Computed values

orthorhombic MoPt₂Si₃ (Pmc2₁), +1% [100] uniaxial strain / DFT (r2SCAN) / unit cell dimension a 3.527 Å / b-axis lattice constant 9.172 Å / length of lattice vector c 5.487 Å / mass density 10.67 g cm⁻³ / average nearest-neighbour interatomic distance 2.438 Å / min. Si–1NN distance 2.387 Å; vs experimental value: MoPt2Si3 (Pmc21): a = 3.484, b = 9.151, c = 5.482 Å (293 K, diffraction, on the paper's own axes)
InGa2AlO6 (Cm) / MACE-MPA-0+D3(BJ) (machine-learned potential) / softest optical mode frequency at q = 0 (negative if unstable) 103.9 cm⁻¹
monoclinic Y₃AlO₆ (Cm), biaxially strained by -2.4% in the (001) plane / DFT (PBE) (remark: doubtful) / hole effective mass mh* harmonically averaged over directions 3.445 m0
A-La₂O₃ / DFT (PBEsol) / softest optical mode frequency at q = 0 (negative if unstable) 103.9 cm⁻¹ / average ε∞ 4.871 / polarization-averaged long-wavelength refractive index 2.207 / optical birefringence (extraordinary minus ordinary) -0.014; vs experimental value: electronic permittivity = 4 (from refractive index squared), refractive index = 2.03 (at 589 nm)